CoRu in Cmmm, pressurized to 6 GPa / GGA-PBEsol / calculated band gap 0.00 eV
HfZr3O8 in Pmm2, ε_biax = +3% in the (010) plane, all other strains zero / HSE06@PBE / calculated band gap 6.08 eV
Ga2AlBN4 in Pm, lattice parameters set to In2AlBN4 values / GGA-PBE / calculated band gap 1.56 eV
InTl2GaSe4 in P2/m / HSE06 / calculated band gap 0.00 eV
Na3As-type sodium antimonide / HSE06@PBE / calculated band gap 1.03 eV; vs measured: band gap = 1.1 eV (α)
carbon dioxide in Fm-3m / HSEsol / calculated band gap 0.00 eV
cubic BaTiO3 in Pm-3m / B3LYP / calculated band gap 3.39 eV; vs measured: band gap = 3.41 eV (thermal gap from high-temperature equilibrium conductivity (above 600 C), conductivity minimum vs PO2)
half-Heusler ScNiSb / GGA-PBE / calculated band gap 0.26 eV; vs measured: band gap = 0.38 eV (Arrhenius fit of resistivity)
In2Ga3As5 in R3m, lattice parameters set to In2Ga3Sb5 values / HSE06+D3(BJ) / calculated band gap 0.00 eV; vs measured: Ga0.6In0.4As (alloy, F-43m): band gap = 0.9 eV (polycrystal, direct, n-type, extrapolated to 0 K, optical absorption)
MnNiAl in P6_3/mmc, +1% strain applied along the [1-100] axis / GGA-PBE / calculated band gap 0.00 eV
orthorhombic ditungsten carbide, (001) plane strained biaxially by -1.6% / rev-vdW-DF2 / calculated band gap 0.00 eV; vs measured: unstrained W2C (orthorhombic, Pbcn): band gap = 0 eV (metallic, no gap)
BaPd2PSb in P4mm / SCAN / calculated band gap 0.00 eV